Compound & Space group & Case & Functional & Remark & Result & observed \\
\hline
312 MAX phase Ti$_3$C$_2$Ge & - & Zr-for-Ti substitution (Zr$_{\mathrm{Ti}}$) (6-fold site), on 1 of 24 sublattice sites & LDA & doubtful: it includes the strain energy of another functional's geometry & substitutional energy 0.58 eV & - \\
cubic AgSe & F$\bar{4}$3m, no. 216 & Li-for-Ag substitution (Li$_{\mathrm{Ag}}$), on 1 of 16 sublattice sites & PBE & - & DOS near E$_F$ (about ±0.4 eV) 0.852 states/eV per atom & - \\
KHS & P21/m & (100) surface, 8.4 Å film & PBEsol & - & calculated minimum direct band gap 2.997 eV & - \\
orthorhombic HfO$_2$ & Pca2$_1$, no. 29 & - & PBEsol & - & volume per atom 11.1 Å³/atom & HfO2 (P21/c): volume 11.53 Å³/atom (diffraction) \\